DFT results

Compound & Symmetry & Method & Result & experimental value \\
\hline
Y4Se3STe2 & C2 & HSE & density 4.617 g/cm³; mean distance to the nearest neighbour 2.831 Å; lattice constant a 6.988 Å; lattice constant b 13.46 Å; lattice constant c 6.987 Å; β of the conventional cell 105.7 ° & - \\
Ag₇AuGa₂Sb & Cm, no. 8 & GGA-PBEsol & density 10.63 g/cm³; mean distance to the nearest neighbour 2.781 Å; lattice constant a 14.65 Å; lattice constant b 4.068 Å; lattice constant c 6.647 Å; β of the conventional cell 106.9 ° & - \\
Hf₃TiCrN₄ & Cm, no. 8 & r²SCAN & density 10.85 g/cm³; mean distance to the nearest neighbour 2.118 Å; lattice constant a 9.670 Å; lattice constant b 4.472 Å; lattice constant c 6.828 Å; β of the conventional cell 134.2 ° & - \\
ordered Si₂Se₀.₅S₀.₅ & P1̄, no. 2 & r2SCAN+rVV10 & density 2.804 g/cm³; mean distance to the nearest neighbour 2.241 Å; lattice constant a 5.255 Å; lattice constant b 5.263 Å; lattice constant c 9.805 Å; mean distance from Se to its 2 nearest neighbours 2.327 Å & - \\
Cu₂CdSiO₄ & Pmn2₁, no. 31 & r²SCAN & density 5.789 g/cm³; mean distance to the nearest neighbour 1.794 Å; lattice constant a 6.457 Å; lattice constant b 5.222 Å; lattice constant c 5.641 Å; mean distance from Cd to its 3 nearest neighbours 2.219 Å & - \\
NiPd₃Si₄ & I4mm, no. 107 & r²SCAN & density 7.511 g/cm³; mean distance to the nearest neighbour 2.413 Å; lattice constant a 4.694 Å; lattice constant c 9.840 Å; mean distance from Ni to its 10 nearest neighbours 2.616 Å; mean distance from Pd to its 10 nearest neighbours 2.644 Å & - \\
ordered GaSb₀.₅P₀.₅ & Pmc2₁, no. 26 & HSE & density 4.993 g/cm³; mean distance to the nearest neighbour 2.442 Å; mean distance from P to its 4 nearest neighbours 2.400 Å; mean distance from Sb to its 4 nearest neighbours 2.625 Å & - \\
Be4Si3CN8 & C2 & HSE & density 3.283 g/cm³; mean distance to the nearest neighbour 1.648 Å; lattice constant a 5.616 Å; lattice constant b 7.822 Å; lattice constant c 5.628 Å; β of the conventional cell 90.09 ° & - \\
Hg₃TeSe₂ & Cmc2₁, no. 36 & r²SCAN & density 7.774 g/cm³; mean distance to the nearest neighbour 2.713 Å; lattice constant a 13.40 Å; lattice constant b 7.725 Å; lattice constant c 7.324 Å; mean distance from Te to its 4 nearest neighbours 2.835 Å & - \\
ordered CsMgZn₃As₂.₅P₀.₅ & Fmm2, no. 42 & r²SCAN & density 4.858 g/cm³; mean distance to the nearest neighbour 2.680 Å; lattice constant a 8.351 Å; lattice constant b 8.527 Å; lattice constant c 21.36 Å; mean distance from As to its 4 nearest neighbours 2.542 Å & - \\
ordered Sc₁.₅In₀.₅ZnN & Amm2, no. 38 & r²SCAN & density 5.386 g/cm³; mean distance to the nearest neighbour 2.348 Å; lattice constant a 4.395 Å; lattice constant b 3.312 Å; lattice constant c 17.30 Å; mean distance from Sc to its 2 nearest neighbours 2.202 Å & - \\
Co3B & Pnma & r²SCAN & density 8.433 g/cm³; mean distance to the nearest neighbour 2.026 Å; lattice constant a 5.119 Å; lattice constant b 6.563 Å; lattice constant c 4.398 Å; mean distance from Co to its 2 nearest neighbours 2.034 Å & density = 8.131 g/cm³ (X-ray), a = 5.221, b = 6.631, c = 4.408 Å (diffraction, on the paper's own axes) \\
SrCa₄Bi₂O₂ & Pmm2, no. 25 & r²SCAN & density 5.103 g/cm³; mean distance to the nearest neighbour 2.586 Å; lattice constant a 4.797 Å; lattice constant b 4.925 Å; lattice constant c 9.613 Å; mean distance from Sr to its 2 nearest neighbours 2.494 Å & - \\
Zn₂ZrSn₃O₁₀ & Cm, no. 8 & HSE & density 5.809 g/cm³; mean distance to the nearest neighbour 2.002 Å; lattice constant a 10.33 Å; lattice constant b 3.931 Å; lattice constant c 10.39 Å; β of the conventional cell 90.88 ° & - \\
Ba2InSnAs & P21/m & r²SCAN & density 5.059 g/cm³; mean distance to the nearest neighbour 2.886 Å; lattice constant a 8.230 Å; lattice constant b 4.772 Å; lattice constant c 10.18 Å; β of the conventional cell 106.7 ° & - \\
Cs₃KNa₂P₃H₃ & R3, no. 146 & HSE & density 2.737 g/cm³; mean distance to the nearest neighbour 2.286 Å; lattice constant a 9.093 Å; lattice constant c 14.74 Å; mean distance from Na to its 6 nearest neighbours 3.144 Å; mean distance from K to its 6 nearest neighbours 3.219 Å & - \\